{"formula": "Zr₂IrRu₃", "sg": "R-3m", "case": "(0001) plane strained biaxially by -0.75%", "xc": "DFT (PBEsol)", "energy relative to the unstrained cell [meV/atom]": 2.797, "mean in-plane stress, positive in tension [GPa]": -3.280}
{"formula": "La₅TiSe₄", "sg": "I4/m", "xc": "rMS-RPBEl", "density of states within about 0.2 eV of the Fermi level [states/eV per atom]": 0.722, "spin polarisation near the Fermi level [%]": 1.68, "largest spin moment on one atom [μB]": 1.841}
{"formula": "Nb2PtPd3", "sg": "Pmm2", "case": "+0.75% biaxial strain in the (100) plane", "xc": "DFT (PBEsol)", "volume [Å³/atom]": 15}
{"formula": "AsOF", "sg": "Cc", "case": "(100) plane strained biaxially by +1%", "xc": "DD-r²SCANH", "calculated band gap [eV]": 7.5}
{"formula": "Zr₄Nb₅", "sg": "P-3m1", "case": "cell parameters taken from Ta₄Nb₅", "xc": "HSE06 hybrid DFT", "calculated band gap [eV]": 0.0}
{"formula": "InAl3BAs5", "sg": "R3m", "case": "+2.25% shear strain between [11-20] and [1-100]", "xc": "HSE06 hybrid DFT", "calculated smallest direct gap [eV]": 0.159}
{"formula": "Ti₂Cr₂N₃", "sg": "I4/mmm", "xc": "DFT (PBEsol)", "volume [Å³/atom]": 9}
{"formula": "MnBAsO", "sg": "Pmc21", "xc": "r2SCAN meta-GGA", "largest spin moment on one atom [μB]": 3.857}
{"formula": "SnGeSeTe", "sg": "Pm", "case": "(001) plane strained biaxially by -1.5%", "xc": "r²SCAN+rVV10", "lattice constant a [Å]": 4.653, "lattice constant b [Å]": 4.042, "lattice constant c [Å]": 11.61, "density [g/cm³]": 6.053, "mean distance to the nearest neighbour [Å]": 2.695, "shortest distance from Ge to its first shell of neighbours [Å]": 2.523}
{"formula": "Ca₄Mg₂As₂BiSb", "sg": "Cm", "case": "ε_[001] = +1%, uniaxial", "xc": "r2SCAN meta-GGA", "longest distance from Bi to its first shell of neighbours [Å]": 3.306}
{"formula": "Mo3B4", "sg": "Immm", "xc": "MACE-MPA-0 (machine-learned potential)", "bulk modulus [GPa]": 352}
{"formula": "LaRu₂GeSi", "sg": "I4mm", "xc": "r2SCAN meta-GGA", "volume [Å³/atom]": 18}
{"formula": "C₅H₁₄ClN₃", "sg": "P2₁/c", "case": "at 8 GPa", "xc": "PET-OMAD-S+D3(BJ) (machine-learned potential)", "volume [Å³/atom]": 6, "measured": "C5H14ClN3 (P21/c) at ambient pressure: volume 8.91 Å³/atom (120 K, diffraction)"}
{"formula": "SrLaPd₂As₂", "sg": "Imm2", "xc": "r2SCAN meta-GGA", "volume [Å³/atom]": 23}
{"formula": "CsAlAsH", "sg": "P3m1", "case": "biaxially strained by +2.4% in the (0001) plane, cell otherwise fixed", "xc": "DD-r²SCANH", "calculated band gap [eV]": 2.8}
{"formula": "C₁₂H₁₂Cl₁₂", "sg": "P-1", "xc": "r²SCAN+rVV10", "hole mass (harmonic mean over directions) [m_e]": 3.284}
{"formula": "Cu4Si", "sg": "I4/m", "xc": "rVV10", "calculated band gap [eV]": 0.0}
{"formula": "Co₂WGe₂", "sg": "I4/mmm", "xc": "DFT (PBEsol)", "energy of formation [eV/atom]": 0.2}
{"formula": "AgNa₂Cl₃", "sg": "P-3m1", "xc": "DFT (PBEsol)", "static permittivity": 8}
{"formula": "Sn4SSeTe2", "sg": "Cmmm", "case": "at 2 GPa", "xc": "r2SCAN meta-GGA", "longest distance from Sn to its first shell of neighbours [Å]": 3.125, "change in volume [%]": -3.764}
{"formula": "BiO2", "sg": "C2/c", "case": "+3% biaxial strain in the (100) plane", "xc": "HSE06 hybrid DFT", "calculated band gap [eV]": 2.1, "measured": "unstrained BiO2 (C2/c): optical gap 2.0 eV (at an unstated temperature)"}
{"formula": "InAl₂BAs₄", "sg": "Cm", "xc": "MACE-MPA-0 (machine-learned potential)", "elastic Debye temperature [K]": 298.6}
{"formula": "In₅AlP₅Sb", "sg": "Pmm2", "case": "ε_[100] = -2%, uniaxial", "xc": "MACE-MPA-0 (machine-learned potential)", "volume [Å³/atom]": 27}
{"formula": "BeHg4Se5", "sg": "I-4", "case": "+1.6% biaxial strain in the (100) plane", "xc": "B1WC", "remark": "doubtful: the run may have ended in a false, metastable or unconverged electronic or spin state", "calculated smallest direct gap [eV]": 0.152}